DFT results

## LaBiO<sub>2</sub>Se [P2<sub>1</sub>/m], (010) face, film thickness 8.1 Å
HSEsol+SOC results
theoretical electronic band gap: 2.71 eV

## K<sub>2</sub>NaCuF<sub>6</sub> elpasolite
r2SCAN meta-GGA results
remark: not the ground state
theoretical electronic band gap: 1.93 eV

## MgBe<sub>2</sub>S<sub>3</sub> [Cc], (010) face, film thickness 16.4 Å
r2SCAN meta-GGA results
theoretical electronic band gap: 3.73 eV

## BeGeN<sub>2</sub> [Pna2<sub>1</sub>], (010) face, film thickness 8.9 Å
vdW-DF2 results
theoretical electronic band gap: 2.48 eV
observed: bulk BeGeN2 (Pmc21): band gap 4.9 eV (powder, diffuse reflectance)

## InBi<sub>3</sub>Te<sub>4</sub> [I4/mmm]
HSE03 results
theoretical electronic band gap: 0.00 eV

## TiIr2RhAl4 [R-3m], (11-20) surface, 10.7 Å film
DFT-LDA results
remark: not the ground state
theoretical electronic band gap: 0.00 eV

## Ru3Ga2Al [Cmmm], (100) surface, 8.4 Å film
r²SCAN+SOC results
theoretical electronic band gap: 0.00 eV

## WAg [Cmme], (010) face, film thickness 8.9 Å
r²SCAN+D3(BJ)-ATM results
theoretical electronic band gap: 0.00 eV